Computed values

K2S2O5 (space group P21/m)
functional: HSE06
volume: 18.2 Å^3/atom
experiment: volume = 17.50 Å³/atom (diffraction)

Mg3Zn2CdS3Se3 (space group Cm)
functional: PBEsol
calculated band gap: 1.68 eV

Nb2W2O11 (space group R-3m, No. 166), 2D form, thickness 1 layer
functional: rVV10
energy of cleavage: 0.57 J m⁻²

W2Se3Te (space group P2/m, No. 10), As_Te, 1-in-4 replacement
functional: r2SCAN
remark: doubtful: the moment doesn't fit the electron count, so bands are partly filled on this k-mesh
cell spin magnetic moment: 0.656 Bohr magnetons
maximum local spin moment: 0.121 Bohr magnetons

NbW2Ge2Si4 (space group Fmm2, No. 42), Mn_Nb, 1-in-4 replacement
functional: HSE06
average DOS within approximately ±0.4 eV of the Fermi level: 0.146 states/eV per atom

In2Ga3N3As2 (space group Cm, No. 8)
functional: PET-OMAD-S (machine-learned potential)
frequency of the lowest Γ-point optical mode (negative values denote imaginary frequencies): 61.36 cm-1

ZnInNO (space group Pca21, No. 29)
functional: HSE06
calculated band gap: 1.33 eV

W3Se4STe (space group P1, No. 1)
functional: rev-vdW-DF2
reciprocal of the direction-averaged inverse hole effective mass: 0.936 m_0
mixing enthalpy with respect to Cm W3S5Te and Cm W3Se5Te: 1.946 meV/atom